Calculated properties

Experiment gives SmFeO3 (Pnma) a volume of 11.63 Å³/atom (diffraction). PBE+D3 predicts that orthoferrite SmFeO3 (Pnma) has a volume of 11.7 Å³/atom. When La3Se4 (I-43d) is measured, the volume is 26.45 Å³/atom (diffraction). AM05 predicts that Th3P4-type La₃Se₄ has a volume of 25.7 Å³/atom. In the lab, KYbSiS4 (P21) shows a volume of 24.10 Å³/atom (298 K, diffraction). AM05 gives KYbSiS4 (P21) a volume of 24.6 Å³/atom. Measurements on Ca2Ge (P63mc) find a volume of 31.39 Å³/atom (diffraction). LAK gives orthorhombic Ca₂Ge a volume of 28.1 Å³/atom.